First-principles data

Task: estimate the revPBE+D3(BJ) result for BiSbSeTe2 (space group R3m) (remark: doubtful: the gap is so narrow that the bands may be crossed or inverted).
Answer: calculated direct band gap 0.127 eV

Q: What does HSE06@PBE give for ordered In₀.₂Ga₀.₈P(010) (space group Cm, no. 8) (7.8 Å thick film)?
A: The calculated direct band gap is 2.194 eV.

Q: What does HSE06@PBE give for ordered Ge₀.₅Si₀.₅O₂(010) (space group Cmmm, no. 65) (6.1 Å thick film)?
A: The calculated direct band gap is 4.512 eV.

Task: estimate the HSEsol result for ordered AlP₀.₅As₀.₅(11-20) (space group P3m1, no. 156) (7.9 Å thick film).
Answer: calculated direct band gap 2.468 eV

In the lab, Si (Fd-3m) shows a smallest direct gap of 3.4 eV (300 K).
Task: estimate the HSEsol result for diamond cubic elemental silicon.
Answer: calculated direct band gap 3.303 eV

Q: What does r2SCAN+rVV10 give for an atomically thin sheet of MoSSe (space group P-3m1, no. 164) (2 layers thick)?
A: The calculated direct band gap is 1.733 eV.

Task: estimate the HSE06 result for an atomically thin sheet of PbZnO₂ (space group P4mm, no. 99) (thickness 1 layer).
Answer: calculated direct band gap 4.403 eV

In the lab, bulk MgO (Fm-3m) shows a band gap of 7.7 eV (direct, optical).
Task: estimate the PBE0@PBE result for the (110) facet of periclase (magnesium monoxide) (7.5 Å thick film).
Answer: calculated direct band gap 4.183 eV

Task: estimate the HSE06@PBE result for the (110) surface of antifluorite Na2S (space group Fm-3m) (9.3 Å film).
Answer: calculated direct band gap 3.263 eV

As measured, bulk CdSe (zinc blende, F-43m) has a band gap of 1.71 eV.
Q: What does PBEsol give for the (110) surface of zinc-blende CdSe (space group F-43m) (17.2 Å film)?
A: The calculated direct band gap is 0.972 eV.

Task: estimate the r2SCAN+rVV10 result for an atomically thin sheet of PbSnO₂ (space group P4/nmm, no. 129) (thickness 1 layer).
Answer: calculated direct band gap 2.899 eV

As measured, bulk MgSiO3 (enstatite, Pbca) has a band gap of 8.8 eV (300 K, normal-incidence specular reflectance).
Q: What does revTPSS give for magnesium metasilicate ilmenite(0001) (18.3 Å thick film)?
A: The calculated direct band gap is 4.268 eV.

In the lab, bulk SnO (P4/nmm) shows a smallest direct gap of 2.27 eV.
Q: What does r2SCAN+rVV10 give for a sheet of SnO (space group Pnma) (4 layers)?
A: The calculated direct band gap is 2.501 eV.

Task: estimate the LDA result for an atomically thin sheet of BiSbS₃ (space group R3m, no. 160) (2 layers thick).
Answer: calculated direct band gap 0.519 eV

Q: What does HSE06@PBE give for chalcopyrite BeSiAs2 (space group I-42d)?
A: The calculated direct band gap is 1.660 eV.

Q: What does PBE give for ordered Si₀.₅Ge₀.₅(100) (space group I-4m2, no. 119) (7.9 Å slab, dangling bonds saturated with H)?
A: The calculated direct band gap is 1.129 eV.

Experimentally, bulk GaP (zincblende, F-43m) has a smallest direct gap of 2.8 eV (0 K).
Q: What does HSE06@PBE give for zinc-blende gallium monophosphide(110) (15.6 Å thick film)?
A: The calculated direct band gap is 2.466 eV.

When WS2 (P63/mmc) is measured, the smallest direct gap is 2.0 eV (300 K, A exciton transition energy, exciton binding not added).
Task: estimate the PBE+D3(BJ) result for WS2 (space group P63/mmc).
Answer: calculated direct band gap 1.835 eV

Task: estimate the PBEsol result for Y₂HfO₅(001) (space group Cmcm, no. 63) (10.9 Å thick film).
Answer: calculated direct band gap 3.311 eV

Task: estimate the PBE+D3(BJ) result for Mg3Zn2O5 (space group Immm).
Answer: calculated direct band gap 2.431 eV

Task: estimate the HSE06 result for the (010) surface of SnGe3Te4 (space group Cm) (6.3 Å film).
Answer: calculated direct band gap 0.885 eV

As measured, CdTe (P63mc) has a band gap of 1.47 eV (film, UV-Vis absorption).
Task: estimate the WC result for wurtzite CdTe (space group P63mc).
Answer: calculated direct band gap 0.678 eV

Task: estimate the HSE06@PBE result for ordered In₀.₅Ga₀.₂₅Al₀.₂₅As(010) (space group Cm, no. 8) (6.2 Å thick film).
Answer: calculated direct band gap 1.196 eV

Experiment gives MgSe (zinc blende, F-43m) a band gap of 4.05 eV (300 K).
Q: What does PBEsol give for B1 magnesium selenide?
A: The calculated direct band gap is 2.514 eV.